Simulation summary

## tetragonal LiInO2
HSE06@PBE results
calculated band gap: 3.31 eV
experiment: band gap = 4.0 eV (tetragonal, powder, UV-vis diffuse reflectance)

## SnBr4 (P21/c, No. 14), applied [010]–[001] shear of +2.25%
r2SCAN+D3(BJ) results
mean nearest-neighbour distance: 2.455 angstrom
smallest first-neighbour distance of tin: 2.451 angstrom
longest Sn–neighbour distance in the first coordination sphere: 2.458 angstrom

## Fe6GaSn (P4/mmm), +2.25% shear strain between [100] and [001]
LDA results
DOS within ~0.2 eV of E_F: 0.535 states/eV per atom
spin polarisation near the Fermi level: -55.16 %
highest spin moment of any atom: 2.372 Bohr magnetons

## cubic WC
PBEsol results
remark: doubtful
Fermi-surface average of v_F: 7.515 10⁵ m/s

## TiV2NbO8 (Pmmm, No. 47)
RPBE results
net magnetization: 0.23 μB per atom

## lithium-intercalated graphite (LiC6), biaxially strained by +3% in the (0001) plane, cell otherwise fixed
GFN1-xTB (tight binding) results
DOS within ~0.2 eV of E_F: 0.208 states/eV per atom
E_strained − E_unstrained: 51.26 meV/atom
average in-plane stress (tensile positive): 29.91 GPa

## MnTe (P63/mmc, No. 194)
PBEsol results
highest spin moment of any atom: 3.744 Bohr magnetons
experiment: ordered moment = 5 μB (NiAs type, for Mn)

## K2CuAs (Cmcm, No. 63)
PBE results
remark: doubtful
static ε_r: 12.1